## SbRh3 (Pm-3m), +2.4% biaxial strain in the (001) plane, other dimensions held
r2SCAN results
electronic density of states near the Fermi level (within about 0.2 eV): 0.496 states/eV per atom
average electron speed at the Fermi level: 3.539 10⁵ m/s
elastic strain energy: 25.71 meV/atom
⟨σ$_∥$⟩ (tension positive): 10.62 GPa

## Na$_2$PbHgCl$_6$ (R3), +1.5% [1-100] uniaxial strain, lateral dimensions fixed
HSE06 results
theoretical bandgap energy: 3.32 eV

## ZrCuSiAs-type LaZnAsO
HSE06 results
theoretical bandgap energy: 1.35 eV
experimental value: band gap = 1.5 eV (tetragonal ZrCuSiAs-type, quoted from earlier work)

## Sn$_3$S$_2$Se$_4$ (Cm)
PBEsol+D3(BJ) results
directional harmonic mean hole mass ⟨1/m$_h$*⟩⁻¹: 0.453 m0

## Al$_5$P$_2$AsSb$_2$ (R3m), -3% biaxial strain in (0001), no Poisson relaxation
PBEsol results
remark: without LO-TO splitting
highest Γ-point phonon frequency: 450 cm-1

## Ta$_2$Ru (Fmmm)
r2SCAN+D3(BJ)+SOC results
V/N: 16.3 Å³ per atom

## CsNbBr6 (R-3m)
DD-r2SCANH results
theoretical bandgap energy: 3.22 eV

## ScBr$_2$I (Cmcm)
PBEsol results
Θ$_D$ (elastic): 134.5 K

## MgLu$_2$GeO$_6$ (R3)
r2SCAN+D3(BJ)-ATM results
remark: doubtful
directional harmonic mean hole mass ⟨1/m$_h$*⟩⁻¹: 2.172 m0

## Mg$_2$C (Fm-3m), (001) biaxial strain, ε = -1.5%
SevenNet-0+D3(BJ) (machine-learned potential) results
V/N: 12.5 Å³ per atom

## YN (P6$_3$/mmc), [1-100]–[11-20] shear strain: +1.5%
r2SCAN results
avg. NN distance r$_{NN}$: 2.317 Å
shortest N–X distance (X in the first shell): 2.317 Å
maximum first-shell bond length around nitrogen: 2.452 Å

## InGa2Al2As5 (I-4m2), +3% uniaxial strain along [110]
PBEsol results
V/N: 24.0 Å³ per atom

## In$_7$P$_2$As$_3$Sb$_2$ (R3m), uniaxial [1-100] strain of -1.5%
r2SCAN results
wavenumber of the lowest-lying optical phonon at the Brillouin zone centre (negative if imaginary): 23.07 cm-1

## Mg$_3$Zn$_3$S$_2$Te$_4$ (Cm)
vdW-DF2 results
electron effective mass: 0.13 m0

## CaAu2Ag2 (I4/mmm)
MS-B86bl results
electronic density of states near the Fermi level (within about 0.2 eV): 0.352 states/eV per atom

## InPbTe (R-3m)
r2SCAN+rVV10 results
V/N: 37.6 Å³ per atom

## Be5SSe4 (R3m)
r2SCAN results
wavenumber of the lowest-lying optical phonon at the Brillouin zone centre (negative if imaginary): 69.53 cm-1
average high-frequency dielectric constant: 5.449
static refractive index n(0) averaged over directions: 2.334
Δn (n$_e$ − n$_o$): -0.003

## Ca$_3$Zn$_3$BiSb$_2$H$_3$ (R3)
LDA results
K$_0$: 54 GPa

## NaLi$_2$YAs$_2$ (P-3m1)
HSE06 results
E$_{form}$: -1.07 eV/atom

## Zn2SiO4-III (Pnma), -1% biaxial strain in the (010) plane
r2SCAN results
remark: without LO-TO splitting
highest Γ-point phonon frequency: 1029 cm-1

## L21 ZrPd$_2$Al, (001) biaxial strain, ε = +1%
r2SCAN results
V/N: 16.6 Å³ per atom

## SrSe$_4$ (Cmmm)
PBEsol results
wavenumber of the lowest-lying optical phonon at the Brillouin zone centre (negative if imaginary): -33.60 cm-1

## Ti$_4$GaSn (P-6m2)
LAK results
remark: doubtful: it includes the strain energy of another functional's geometry
E$_{form}$: -0.31 eV/atom

## Zr$_4$CN (Cmmm), (010) biaxial strain, ε = -2%
PBEsol results
wavenumber of the lowest-lying optical phonon at the Brillouin zone centre (negative if imaginary): 44.35 cm-1

## Zr$_2$InC (R3m)
PET-OMAD-S (machine-learned potential) results
second-order elastic constant C$_{44}$: 61.62 GPa
polycrystalline Poisson's ratio ν (Hill average): 0.236
polycrystalline longitudinal sound velocity: 5.331 km s⁻¹
transverse sound velocity v$_t$ of the polycrystalline aggregate: 3.132 km s⁻¹
Θ$_D$ (elastic): 395.2 K

## Cu$_3$Sn (P6$_3$/mmc), (0001) biaxial strain, ε = -1%
r2SCAN+SOC results
remark: doubtful
electronic density of states near the Fermi level (within about 0.2 eV): 0.282 states/eV per atom
elastic strain energy: 1.752 meV/atom

## Cd$_3$Sn$_2$ZnO$_6$ (C2)
PBEsol results
E$_{form}$: -1.07 eV/atom

## TaIr5 (P2/m)
WC results
electronic density of states near the Fermi level (within about 0.4 eV): 0.678 states/eV per atom

## LaNi$_2$Mg (R-3m)
r2SCAN+SOC results
V/N: 19.6 Å³ per atom

## VPbO$_2$ (R-3m), uniaxial [1-100] strain of +1%
MS-B86bl results
electronic density of states near the Fermi level (within about 0.2 eV): 0.523 states/eV per atom
average electron speed at the Fermi level: 3.170 10⁵ m/s
spin polarisation of the electronic states near the Fermi level: 85.71 %
largest atomic spin magnetic moment: 1.740 μ_B

## D019 Mn$_3$Ge, uniaxial [0001] strain of -0.75%
PBEsol results
electronic density of states near the Fermi level (within about 0.2 eV): 1.286 states/eV per atom
spin polarisation of the electronic states near the Fermi level: 53.00 %
largest atomic spin magnetic moment: 1.448 μ_B
elastic strain energy: 0.684 meV/atom
uniaxial tensile stress (negative in compression): -2.612 GPa
experimental value: unstrained Mn3Ge (D0_19, P63/mmc): ordered moment = 2.4 μB (for Mn, 77 K, composition Mn3.4Ge)

## Zn$_6$Se$_5$S (P31m)
PBEsol results
directional harmonic mean hole mass ⟨1/m$_h$*⟩⁻¹: 0.288 m0
shear modulus (VRH average): 29.05 GPa
E$_{Hill}$: 76.13 GPa
largest normal-mode wavenumber at the simulation cell's Brillouin-zone center: 301.7 cm-1
E$_{mix}$ (ref. ZnS and ZnSe, both P63mc): 3.016 meV/atom
polycrystalline Poisson's ratio ν (Hill average): 0.310